First-principles data

| Crystal | Symmetry | System | Theory | Remark | Calculated direct band gap [eV] | experiment |
|---|---|---|---|---|---|---|
| cubic ZnO (zinc oxide) | F-43m | (001) biaxial strain, ε = -0.75% | HSE06@PBE | - | 2.440 | unstrained ZnO (zinc blende, F-43m): band gap 3.27 eV |
| B1 PbSe | - | (001) biaxial strain, ε = -0.8% | GGA-PBEsol | doubtful: the gap is so narrow that the bands may be crossed or inverted | 0.112 | unstrained PbSe (rocksalt, Fm-3m): smallest direct gap 0.29 eV (300 K) |
| InP (indium phosphide) | - | - | GGA-PBEsol | - | 0.558 | band gap 1.34 eV (298 K) |
| MgO | Fm-3m | +1.5% shear strain between [110] and [001] | GW (G0W0 from PBE) | - | 7.106 | unstrained MgO (rock-salt, Fm-3m): band gap 7.8 eV (approximate) |
| trigonal MgZnSe2 (magnesium zinc selenide) | P3m1 | - | GW (G0W0 from PBE) | - | 2.895 | - |
| hexagonal CdS (cadmium sulfide) | P6_3mc | - | GGA-PBE | - | 1.070 | CdS (sphalerite, F-43m): band gap 2.4 eV |
| zincblende BP | - | - | WC | - | 3.404 | BP (F-43m): smallest direct gap 4.25 eV (film, photo- and electroreflectance) |
| Tl2SiF6 | Fm-3m | on the lattice of K2SiF6 | HSE06@PBE | - | 5.726 | - |
| NaCl-type LiH | - | under 20 GPa pressure | HSE | - | 3.756 | - |
| matlockite-type SrFCl | - | - | AM05 | - | 5.835 | - |
| tetragonal GaAl2BN4 | I-42m | - | GGA-PBEsol | - | 2.973 | - |
| trigonal AlBPSb | P3m1 | +0.8% [0001] uniaxial strain | GGA-PBE | - | 1.329 | - |
| cubic BaF2 | - | - | GGA-PBEsol | doubtful | 6.819 | smallest direct gap 11.0 eV (fluorite, single crystal, Γ15-Γ1 interband transition, above exciton peak, reflection spectra) |
| CsCl-type KI | - | - | GW (G0W0 from PBE) | - | 5.543 | KI (B1 (NaCl-type), Fm-3m): band gap 6.2 eV |
| tetragonal InGa2AlAs4 (indium gallium aluminum arsenide) | P-4m2 | - | GLLB-SC | - | 1.000 | - |
| AlAs (aluminum arsenide) | - | lattice parameters set to AlP values | GW (G0W0 from PBE) | - | 3.724 | unstrained AlAs (zinc blende, F-43m): smallest direct gap 3.03 eV (300 K) |
| tetragonal In2GaP3 (indium gallium phosphide) | I-4m2 | - | HSE06@PBE | - | 1.575 | - |
| rocksalt CaTe | - | - | GGA-PBE | - | 2.561 | - |
| cubic Na2Te (sodium telluride) | Fm-3m | -3% [001] uniaxial strain | GW (G0W0 from PBE) | - | 3.475 | - |
| rutile SnO2 | P4_2/mnm | (001) biaxial strain, ε = +4.5% | HSE06@PBE | - | 2.323 | unstrained SnO2 (P42/mnm): band gap 3.47 eV (298 K) |
| 3C-SiC | F-43m | -2.4% uniaxial strain along [110], other dimensions held | PBE+D3(BJ) | - | 4.296 | unstrained SiC (cubic, F-43m): smallest direct gap 6.0 eV (300 K) |
| 1T-SnSSe | - | +3% equibiaxial strain in (0001), other strain components zero | GW (G0W0 from PBE) | - | 1.205 | - |
| cubic BAs | F-43m | lattice parameters set to BP values | GW (G0W0 from LDA) | - | 4.491 | unstrained BAs (zinc blende, F-43m): smallest direct gap 4.12 eV (300 K, spectroscopic ellipsometry) |
| zinc-blende GaAs | F-43m | -3% biaxial strain in the (111) plane | HSE06@PBE | - | 1.275 | unstrained GaAs (zincblende, F-43m): band gap 1.43 eV |